Calculated properties

Within rev-vdW-DF2, Cl3H3O (Cm) is found to have a net moment of 0.00 μB per atom.
Co2MgNa4O7 (C2) was studied in r2SCAN+U, where its energy of formation equals -1.55 eV per atom.
Within r2SCAN+U, FeLi2O4Si (P-42m) is found to have an energy of formation of -2.46 eV per atom.
Within DFT (r2SCAN), Cs2Pb2S3 (R32) is found to have a volume of 42.4 Å³ per atom.
Within r2SCAN+rVV10, FeNbO4 (C2/m) is found to have an energy of formation of -2.42 eV per atom.
Within DFT (r2SCAN), Cs2CaF4 (I4/mmm) is found to have an electronic permittivity by r2SCAN of 2.25.
cubic double perovskite Ba2BiO6Y was studied in DFT (r2SCAN), where its volume equals 15.9 Å³ per atom. Experiment gives it a volume of 15.73 Å³/atom (diffraction).
Rb2IrO4 (I4/mmm) was studied in DFT (r2SCAN), where its largest atomic moment equals 0.76 μB, its magnetisation equals 0.24 T, its size of the spin polarisation at Fermi level equals 71 % and its lead of parallel spins over the best other order equals 0.0 meV per magnetic atom.